DFT results

VHfO4 [P21/c, #14], ε = +1.6% along [010], all other strain components zero; DFT-PBEsol; electronic density of states near the Fermi level (within about 0.4 eV) 0.425 states/eV per atom; maximum local spin moment 0.991 μ_B; axial stress under uniaxial loading (tensile positive) 4.732 GPa
TiMoGe2 [P-6m2], +0.8% biaxial strain in the (0001) plane; DFT-PBE; electronic density of states near the Fermi level (within about 0.2 eV) 0.625 states/eV per atom; average band velocity magnitude at E_F 3.502 10⁵ m/s; E_strained − E_unstrained 1.036 meV atom⁻¹; direction-averaged in-plane stress σ_ip (positive for tension) 1.205 GPa
Mg3PSb [P3m1], at 2 GPa; PET-OMat-S (machine-learned potential); V/N 22 Å3/atom
antimony tribromide [C2/m, #12]; PET-MAD-S 1.6+D3(BJ) (machine-learned potential); softest optical mode frequency at q = 0 (negative if unstable) -40.78 1/cm
WZrSnSe6 [P3m1, #156]; rev-vdW-DF2; electronic density of states near the Fermi level (within about 0.2 eV) 0.240 states/eV per atom
layered lithium chromium oxide; DFT-PBEsol (remark: not the ground state); mass density 4.348 g/cc; mean nearest-neighbour (NN) spacing 2.023 Å; lattice parameter a 2.913 Å; c lattice constant 14.18 Å; mean Li-site bond distance (CN = 6) 2.127 Å [measured: a = 2.898, c = 14.423 Å]
GeSiCSn [R3m], -2% uniaxial strain along [0001]; MACE-MPA-0 (machine-learned potential); E_strained − E_unstrained 3.456 meV atom⁻¹; axial stress under uniaxial loading (tensile positive) -2.945 GPa
cubic strontium titanium oxide, +4.5% equibiaxial strain in (001); DFT-PBEsol (remark: without LO-TO splitting); highest Γ-point phonon frequency 532 1/cm [measured: unstrained SrTiO3 (cubic perovskite, Pm-3m): highest zone-centre phonon = 546 cm⁻¹ (earlier experimental reports)]
Al2YLaO6 [I-42m, #121], -3.6% equibiaxial strain in (001); DFT-PBEsol; E_strained − E_unstrained 33.66 meV atom⁻¹; direction-averaged in-plane stress σ_ip (positive for tension) -15.19 GPa
NiCoSi4 [P4/mmm, #123], ε_[001] = -1.5%, uniaxial; DFT-PBE; electronic density of states near the Fermi level (within about 0.2 eV) 0.188 states/eV per atom
w-BN [P63mc], +1.2% uniaxial strain along [1-100]; DFT (LDA); electron effective mass 0.41 m₀
Sb2Ge3O9, free-standing 2D crystal, in-plane uniaxial ε = +0.5%, ⊥ shortest lattice translation; DFT-r2SCAN; electron effective mass 5.31 m₀